DFT results

Ge5Si in Imm2 (-0.5% biaxial strain in the (001) plane) was studied in PBEsol, where its mean atomic volume equals 22.3 Å3/atom. ordered FeS$_{0.25}$Te$_{0.75}$ in I4mm, #107 (P = 3 GPa) was studied in PBE+D3(BJ), where its mean atomic volume equals 18.3 Å3/atom. beta1-trinickel silicide (P = 2.5 GPa) was studied in r2SCAN, where its mean atomic volume equals 10.3 Å3/atom. Ti$_2$N$_2$O in Cmc2$_1$, #36 (biaxial ε$_∥$ = +1.5%, (010) plane) was studied in PBEsol, where its mean atomic volume equals 16.3 Å3/atom. Within PET-OMAD-S (machine-learned potential), Ag$_2$NiSn in P4/nmm, #129 is found to have a mean atomic volume of 16.1 Å3/atom. Ge$_2$InSbTe$_5$ in P3m1, #156 (under uniaxial strain of +1.6% in the [1-100] direction) was studied in r²SCAN+rVV10, where its mean atomic volume equals 29.8 Å3/atom. Within SevenNet-0 (machine-learned potential), Fe (elemental iron) in I4/mmm, #139 (under uniaxial strain of +0.8% in the [100] direction) is found to have a mean atomic volume of 10.7 Å3/atom. In experiments on unstrained Fe (Im-3m), the volume is 11.64 Å³/atom (10 K, diffraction). ordered W$_{0.25}$Mo$_{0.75}$S$_2$ in P-6m2, #187 (under uniaxial strain of -0.75% in the [11-20] direction) was studied in PBE+D3(BJ), where its mean atomic volume equals 17.2 Å3/atom.